DFT results

At the rigid-ion Morse (force field) level, ordered Ba₀.₅Sr₀.₅TiO₃ (R3m) (remark: doubtful) shows a volume of 12.5 Å^3/atom.

At the CHGNet 0.3.0 (machine-learned potential) level, aluminium oxide (R3̄) shows a volume of 9.2 Å^3/atom. Experiment gives Al2O3 (R-3c) a volume of 8.47 Å³/atom (diffraction).

According to GGA-PBEsol, the (010) surface of brookite TiO2 (Pbca) (13.9 Å film) has a computed bandgap of 2.19 eV. When bulk TiO2 (brookite, Pbca) is measured, the band gap is 3.0 eV.

According to PBE+D3(BJ), a neutral Ge-on-Si antisite (4-fold site) in Ge3Si3N8 (R-3m) (28-atom cell, from the pure elements) (remark: doubtful: it includes the strain energy of another functional's geometry) has a defect formation energy of 1.85 eV.

At the r²SCAN level, a (010)-oriented surface of CrB-type NiZr (4.9 Å film) shows a computed bandgap of 0.00 eV. Measurements on bulk NiZr (CrB type, Cmcm) find a band gap of 0 eV (a metal, no gap).

According to GGA-PBEsol, a (110)-oriented surface of TiVGe₄ (titanium vanadium germanide) (F222) (8.5 Å film) has an E_surf of 1.81 J/m^2.

At the GGA-PBE level, the Co-Ag compound CoAg₃ (Pm3̄m) (remark: not the ground state) shows a formation enthalpy of 0.36 eV atom⁻¹.

According to GGA-PBEsol, neutral Ni on the Pt site (NiPt) (next to 4 Mn, 4 Ni and 4 Pt) in Mn-Pt-Ni compound Mn₂Pt₃Ni₃ (P4mm) (32-atom cell) has an average displacement of first-nearest-neighbor atoms away from the defect site of -0.041 Å and a largest displacement of a host atom of 0.056 Å.

At the GGA-PBE level, Pd₅NiTe₆ (palladium nickel telluride) (P3̄m1) shows a lattice constant a of 4.183 Å and a cell parameter along the c axis of 17.00 Å.

According to PBE+D3(BJ), a free-standing 2D crystal of 1T-platinum(IV) selenide (1 layer) has a mean nearest-neighbour distance of 2.517 Å, a thickness t measured between outermost atomic centres of 2.650 Å and a lattice constant a of 3.706 Å.

According to LDA, Mg3Zn2Cd3S8 (Pm) has an average nearest-neighbor distance around Zn (CN = 4) of 2.334 Å and an average nearest-neighbor distance around Cd (CN = 4) of 2.490 Å.

According to PET-OMat-S (machine-learned potential), InGaNAs (R3m) has a formation enthalpy of -0.10 eV atom⁻¹.

At the PET-OMat-S (machine-learned potential) level, the Fe-Co-Pd compound Fe₂CoPd (P4/mmm) shows a formation enthalpy of -0.02 eV atom⁻¹.

According to PBE+D3(BJ), Cu₆TeS₂Se₃ (P3m1) (remark: doubtful: it includes the strain energy of another functional's geometry) has a mixing energy relative to Cu₂SSe and Cu₂TeSe in the P3m1 structure of 17.71 meV/atom.

According to GGA-PBE, Au incorporated on the Cd sublattice (AuCd) (site 3 of 4) in ordered CdS₀.₂₅Se₀.₇₅ (R3m) (6.25% Au) (remark: doubtful: the moment doesn't fit the electron count, so bands are partly filled on this k-mesh) has a net spin magnetization integrated over the cell of 0.538 μB and a largest atomic spin magnetic moment of 0.116 μB.

According to PBE+D3, Cd incorporated on the In sublattice (CdIn) in a sheet of ordered In₀.₅Ga₀.₅S₀.₅Se₀.₅ (1 in 9) (remark: doubtful) has a work function φ of 6.17 eV.